PBEsol gives Ge3Si2C (P3m1) (-1.5% uniaxial strain along [0001]) a volume per atom of 18.0 A^3/atom.
PBEsol gives Fe2CoNi5 (Pmmm) (+2.4% uniaxial strain along [001]) a d_max from Co to its first coordination shell of 2.491 Å and an average lateral strain of -0.825 %.
BEEF-vdW gives PtTl2F6 (P-3m1) a B0 of 18 GPa.
PET-OMat-S (machine-learned potential) predicts that MgRhNiIn (F-43m) has a formation enthalpy of -0.35 eV per atom.
r2SCAN predicts that Fe3Ni2 (P-3m1) has a volume per atom of 12.8 A^3/atom.
PBEsol+DMFT predicts that HfZr2Ni4Ge4 (Immm) (+0.5% uniaxial strain along [100]) has a highest long-lived on-site d-electron moment in the paramagnetic (PM) phase of 0.056 μB, a maximum instantaneous local moment of a d shell of 1.001 μB and a m*/m_band of 1.201.
MS1 predicts that L12 LaSn3 has a volume per atom of 26.8 A^3/atom. In the lab, it shows a volume of 27.34 Å³/atom (diffraction).
rVV10 predicts that PbSnS2 (Amm2) (+0.5% biaxial strain in the (001) plane) has a harmonic mean of the directional hole effective masses of 0.233 mₑ, a strain energy of 0.482 meV atom⁻¹ and an avg. in-plane stress (+ = tension) of 0.588 GPa.
LDA gives Sn3CGe2 (P-4m2) a density of electronic states g(E) within roughly 0.4 eV on either side of the Fermi level of 0.159 states/eV per atom.
r2SCAN gives PbSi6C3Ge4 (R3m) a volume per atom of 17.5 A^3/atom.
PET-OMat-S (machine-learned potential) gives NiAgCu5 (R3m) a volume per atom of 12.6 A^3/atom.
r2SCAN+D3(BJ) predicts that C14H10Br4FeS9 (P-1) has a lowest zone-center optical phonon frequency (negative if imaginary) of 15.84 cm-1.
HSE06+D3(BJ) predicts that Hf2ZrSnS8 (P1) (Cm order) has a calculated electronic band gap of 1.44 eV.
rVV10 gives C6N6Se3 (P21/m) a calculated smallest valence-to-conduction band gap at the same k-point of 0.638 eV.
PET-OMat-S (machine-learned potential) predicts that Co2PtAl4 (R-3m) (R-3m order with 50% unlike pairs) has a volume per atom of 13.9 A^3/atom.
PBEsol predicts that coesite (SiO2) (-0.8% biaxial strain in the (010) plane) (remark: doubtful) has a harmonic mean of the directional hole effective masses of 3.483 mₑ.
r2SCAN predicts that Rb2CaF2I2 (I4/mmm) has a calculated electronic band gap of 4.75 eV.
HSE06 gives Sr2AuAsO6 (C2/m) a calculated smallest valence-to-conduction band gap at the same k-point of 3.264 eV and a harmonic mean of the directional hole effective masses of 2.969 mₑ.
r2SCAN predicts that CaCuO2 (Cmmm) (at 4 GPa) has a volume per atom of 11.3 A^3/atom.
evGW0@r2SCAN predicts that AgGaOS (P2_1/c) has a strong-absorption onset (α = 10 μm⁻¹) of 3.792 eV, a R at 589 nm of 17.54 %, an index of refraction at 589 nm of 2.442, an extinction coefficient at 589 nm of 0.002, an index of refraction at 193 nm of 2.587 and an extinction coefficient at 193 nm of 1.520.
r2SCAN-L gives V4FeZn (P4/mmm) a density of electronic states g(E) within roughly 0.2 eV on either side of the Fermi level of 0.924 states/eV per atom and a maximum local spin moment of 1.253 μB.
r2SCAN predicts that MgScAlHfO6 (R3) has a harmonic mean of the directional hole effective masses of 1.538 mₑ, a shear modulus (VRH average) of 97.18 GPa, a Young's modulus (Voigt–Reuss–Hill average) of 249.6 GPa, a second-order elastic constant C11 of 357.1 GPa and a second-order elastic constant C12 of 152.6 GPa.
MACE-MPA-0 (machine-learned potential) predicts that Ta2Cr3C2N3 (P3m1) has a shear modulus (VRH average) of 107.7 GPa, a Young's modulus (Voigt–Reuss–Hill average) of 282.6 GPa, a second-order elastic constant C11 of 411.4 GPa, a second-order elastic constant C12 of 172.1 GPa, a second-order elastic constant C13 of 145.7 GPa and a second-order elastic constant C33 of 509.6 GPa.
SevenNet-l3i5+D3(BJ) (machine-learned potential) predicts that K2Li2TiSe4 (C222) has a lowest zone-center optical phonon frequency (negative if imaginary) of 42.59 cm-1.